Computed values

crystal; symmetry; theory; V/N [Å³/atom]; experimental value
Cd(C4H4N2)(SCN)2; P21/m; r2SCAN+D4; 14; volume 14.26 Å³/atom (293 K, diffraction)